DFT results

| Crystal | Symmetry | System | Theory | Remark | Result | expt. |
|---|---|---|---|---|---|---|
| EuCd2As2 | P-3m1, trigonal | - | RPBE | - | highest spin magnetic moment among all atomic sites 6.967 μB | - |
| NiPdSi2 | P2_1/m, monoclinic | - | LDA (VWN) | - | D(E) averaged from about 0.4 eV below to about 0.4 eV above EF 0.318 states/eV per atom | - |
| rhombohedral LiNbO3 | R3c, rhombohedral | - | HSE06@PBE | - | computed VBM–CBM gap 5.5 eV | band gap 4.0 eV (trigonal) |
| CrSiMo2N4 | P-6m2, hexagonal | 1/1 superlattice | DFT-r2SCAN | - | cell volume per atom 9 Å^3/atom | - |
| GeC | - | 2D form, bilayer, 0° twist, C at the hollow site | LDA (VWN) | - | computed direct band gap 1.597 eV | - |
| GeSb2S4 | - | sheet, two layers, parallel, S over S | rev-vdW-DF2 | - | binding energy per unit area between the two layers 0.200 J m-2 | - |
| CoNi3Al4Si4 | Cm, monoclinic | 2/2 superlattice | DFT (LDA) | - | formation energy -0.6 eV/atom | - |
| RhPt | P4/mmm | 1 + 1 superlattice | TPSS | - | cell volume per atom 15 Å^3/atom | - |
| Al2GaP3 | P3m1 | - | DFT-PBEsol | - | density 2.946 g/cc; mean nearest-neighbour distance 2.363 Å; unit cell dimension a 3.862 Å; c-axis length 9.455 Å; avg. distance from Al to its 4 NNs 2.366 Å | - |
| InGaSeTe | - | 2D form, bilayer, 0° twist, Se at the hollow site | HSE06@PBE | doubtful | ionisation energy 5.1 eV | - |
| WS2 | - | 2D form, bilayer, parallel stacking, S over S | HSE06@PBE | - | computed direct band gap 2.453 eV | - |
| A15 Nb3Ga | - | - | DFT-PBE | - | cell volume per atom 17 Å^3/atom | volume 17.21 Å³/atom (diffraction) |
| CsRbSnCl6 | R-3m, rhombohedral | 2/2 superlattice | PET-OMat-S (machine-learned potential) | - | K0 9 GPa | - |
| ordered SnS0.5Se1.5 | P3m1, trigonal | - | DFT (LDA) | - | harmonic average of the effective mass of holes over crystal directions 0.533 m0 | - |
| LiGaS2 | P-3m1, trigonal | - | GW (G0W0@PBE) | - | computed VBM–CBM gap 2.4 eV | LiGaS2 (Pna21): optical gap 4.02 eV (at 80 K, from a Tauc plot of absorption, on a single crystal) |
| Mg2CdAsP | P-4m2 | 4 + 4 superlattice | DFT-PBEsol | - | formation energy -0.4 eV/atom | - |
| ZrTiSiGe | Pm, monoclinic | 1/1 superlattice | AM05 | doubtful: it includes the strain energy of another functional's geometry | formation energy -0.8 eV/atom | - |
| MnFeW2Si4 | Pmc2_1, orthorhombic | 2/2 superlattice | MACE-MPA-0 (machine-learned potential) | - | formation energy -0.1 eV/atom | - |
| Sb2FeGaO6 | R3, rhombohedral | - | DFT (LDA) | not the ground state | conduction-band effective mass 2.68 m0 | - |
| Bi2Se3 | - | 2D form | DFT-HSE06 | - | computed VBM–CBM gap 1.5 eV | - |
| Fe2Co3Pt3 | P-4m2 | - | DFT-r2SCAN | - | computed VBM–CBM gap 0.0 eV | - |
| SnSe2 | - | 2D form, two monolayers in the same orientation, selenium above tin | PBE+D3(BJ) | - | computed direct band gap 0.796 eV | - |
| Bi2Se2Te | - | 2D form, bilayer, 180° twist, Se on top of Se | PBE+D3(BJ) | - | binding energy per unit area between the two layers 0.208 J m-2 | - |
| ordered WS0.5Se1.5 | P3m1, trigonal | - | DFT (LDA) | - | harmonic average of the effective mass of holes over crystal directions 0.805 m0 | - |
| ordered TaSi0.5Ge0.5 | Pmm2, orthorhombic | - | MACE-MPA-0 (machine-learned potential) | - | cell volume per atom 16 Å^3/atom | - |
| B2 LiMg | - | - | SevenNet-0 (machine-learned potential) | - | cell volume per atom 20 Å^3/atom | - |
| CrFeN2 | P3m1, trigonal | - | DFT-PBE | - | cell volume per atom 10 Å^3/atom | - |
| CuRh | R-3m | 1 + 1 superlattice | DFT-PBEsol | - | computed VBM–CBM gap 0.0 eV | - |
| CrPI | - | 2D form | rSCAN | doubtful | workfunction 4.7 eV | - |
| VTaC2 | R-3m, rhombohedral | - | DFT-PBE | - | unit cell dimension a 3.076 Å; c-axis length 14.88 Å; density 10.46 g/cc; mean nearest-neighbour distance 2.149 Å; avg. distance from Ta to its 6 NNs 2.201 Å | - |
| Pt | - | - | DFT-PBE | doubtful | D(E) averaged from about 0.4 eV below to about 0.4 eV above EF 1.562 states/eV per atom | - |
| Cs2Ta2Se3S3 | P3m1, trigonal | 2/2 superlattice | DFT-PBE | doubtful: it includes the strain energy of another functional's geometry | formation energy -1.1 eV/atom | - |